Simulation summary

Task: estimate the DFT (r2SCAN) result for AlB2Ir4RhY2 (P4/mbm).
Answer: volume 14.2 Å³/atom

Q: What does the RPA on the volume (on PBEsol's orbitals) give for CdCs2F4 (I4/mmm)?
A: The volume by the RPA is 21.01 Å³ per atom.

Q: What does hybrid DFT (HSE06) give for AsAuO4 (C2/c)?
A: The calculated least direct gap is 3.79 eV.

Q: What does r2SCAN+rVV10 give for Ce3Au3Sb4 (I-43d)?
A: The volume is 25.6 Å³/atom.

Task: estimate the a study of an altermagnet's splitting in HSE06 (with r2SCAN+U's k-mesh correction) result for CoCrO5V (C2/c).
Answer: mean altermagnetic splitting in HSE06 0.071 eV

Task: estimate the r2SCAN+U result for Cs2V5O13 (I4mm).
Answer: largest atomic moment 0.61 μB, magnetisation 0.00 T and lead of parallel spins over the best other order -5 meV per magnetic atom

Q: What does r2SCAN+rVV10 give for Nd3Se4 (I-43d)?
A: The shear modulus is 16 GPa and the Young's modulus is 45 GPa.

Task: estimate the r2SCAN+rVV10 result for Ir2MnTi (Fm-3m).
Answer: volume 14.3 Å³/atom

Q: What does DFT (r2SCAN) give for As4Cu3Mg2Y (P4/nmm) (nonmagnetic calculation)?
A: The energy of formation is -0.63 eV/atom.

Task: estimate the r2SCAN+U result for BaCrCsF6 (P63mc) (gap: own, wavelength: 589, thickness: 500).
Answer: calculated height of the onset of absorption above the band gap 0.16 eV, calculated Kane energy of the transition across the least direct gap 0.01 eV, spread of the onset of absorption between polarisations 0.04 eV, absorption coefficient at 589 nm 0.00 per μm, limiting solar efficiency of a film 500 nm thick 0.0 % and Abbe number 55.5

Q: What does DFT (r2SCAN) give for Fe2GaMn (I4/mmm)?
A: The largest atomic moment is 3.50 μB and the size of the spin polarisation at Fermi level is 0.0 %.

Q: What does r2SCAN+rVV10 give for Li2Mn2OSe2 (I4/mmm)?
A: The calculated band gap is 1.46 eV.

Q: What does DFT-PBE give for Au3Ho (P21/m)?
A: The density is 15.68 g/cm³, the energy above competing phases is 22 meV/atom and the states at Fermi level is 0.41 per eV per atom.

Task: estimate the the free ion's multiplets result for B2C2Ce (P4/mbm).
Answer: free f ion's effective moment at 300 K 2.6 μB

Q: What does DFT (r2SCAN) give for CuNi(CN)4 (Cmmm)?
A: The density is 2.20 g/cm³, the energy above competing phases is 399 meV/atom and the cohesive energy is 5.43 eV/atom.

Task: estimate the hybrid DFT (HSE06) result for CsI6KSn (R3).
Answer: calculated band gap 1.09 eV

Q: What does r2SCAN+rVV10 give for BI2La2N (Cm)?
A: The net moment is 0.00 μB/atom.

Q: What does an independent-particle absorption spectrum (r2SCAN+rVV10, shifted to HSE06's gap) give for Se3SnZr (Pnma) (gap: HSE06, wavelength: 589, thickness: 500)?
A: The calculated height of the onset of absorption above the band gap is 0.21 eV, the refractive index at 589 nm is 3.97 and the birefringence at 589 nm is 0.645.

Task: estimate the PBEsol, Reuss's bound at 300 K result for AcCu3O12Tc4 (Im-3).
Answer: Reuss bulk modulus at 300 K by PBEsol 206 GPa

Q: What does DFT-PBE give for YCuB4 (Cmmm)?
A: The net moment is 0.00 μB/atom.

Task: estimate the DFT (r2SCAN) result for AlTi2W (Fm-3m).
Answer: energy of formation -0.27 eV/atom

Task: estimate the hybrid DFT (HSE06) result for KBe2Br2F3 (P321).
Answer: energy of formation -2.62 eV/atom

Q: What does DFT (r2SCAN) give for Mn2Nb (P63/mmc)?
A: The energy of formation is -0.06 eV/atom.
As measured, it has a formation enthalpy of -45.04 kJ/mol (C14 Laves, MgZn2-type, 298 K, drop isoperibolic calorimetry in Ni bath).

Q: What does r2SCAN+rVV10 give for B2CrK2O6 (R-3m)?
A: The density is 3.31 g/cm³, the cohesive energy is 5.59 eV/atom and the states at Fermi level is 0.164 per eV per atom.